DFT results

PBEsol+DMFT gives orthorhombic iron digermanide (FeGe$_2$) [Fmmm] a largest lasting moment of a d shell in the paramagnet of 0.808 μB, a largest instantaneous moment of a d shell of 1.829 μB and a mass enhancement of the quasiparticles of 2.299.
HISS+SOC predicts that hexagonal Ti$_3$Zr [P$\bar{6}$m2] has a volume of 19 Å³/atom.
r²SCAN+D3(BJ)-ATM gives monoclinic ZnCd$_2$Al$_3$Bi$_3$Se$_3$ [Cm] a volume of 29 Å³/atom.
PBEsol predicts that IrRhZnSi [F-43m] has a volume of 13 Å³/atom.
HSE06 gives tetragonal Ca$_2$TiO$_4$ [I4/mmm] (in the Ca$_2$SiO$_4$ lattice) a calculated band gap of 3.9 eV.
r2SCAN predicts that tetragonal SrNiGa$_3$ [I4mm] has a resistivity at 300 K of 19 μΩ cm.
r2SCAN gives monoclinic potassium lead hafnium telluride (K2PbHfTe4) [No. 10] a density of 5.725 g/cm³, a mean distance to the nearest neighbour of 3.111 Å, a lattice constant a of 7.926 Å, a lattice constant b of 4.404 Å, a lattice constant c of 8.448 Å and a β of the conventional cell of 106.6 °.
PBEsol gives monoclinic bismuth orthoniobate (BiNbO$_4$) [C2/c] (-2% equibiaxial strain in (001)) a volume of 13 Å³/atom. In experiments on unstrained BiNbO4 (P-1), the volume is 13.55 Å³/atom (diffraction).
LDA gives hexagonal Zr$_3$Cu$_2$NiGa$_3$ [P$\bar{6}$2m] (remark: doubtful: it includes the strain energy of another functional's geometry) a formation energy of -0.6 eV/atom.
PBEsol predicts that trigonal SrLaAg$_2$P$_2$ [P$\bar{3}$m1] has a lowest optical phonon at the zone centre (negative if imaginary) of 88.06 cm⁻¹, a resistivity from phonons at 300 K (in the basal plane) of 44.95 μΩ cm, a resistivity from phonons at 300 K (along c) of 141.8 μΩ cm, an electron-phonon coupling constant λ of 0.295 and an electrons' mean free path at 300 K of 5.582 nm.
PET-MAD-S 1.6 (machine-learned potential) predicts that triclinic Cu$_2$InAlSeS$_3$ [P1] has a volume of 21 Å³/atom.
r2SCAN gives tetragonal Ba$_6$InGaO$_{10}$ [I$\bar{4}$2m] (+3% equibiaxial strain in (001)) a density of states within about 0.4 eV of the Fermi level of 1.131 states/eV per atom, an energy relative to the unstrained cell of 9.830 meV/atom and a mean in-plane stress, positive in tension of 2.717 GPa.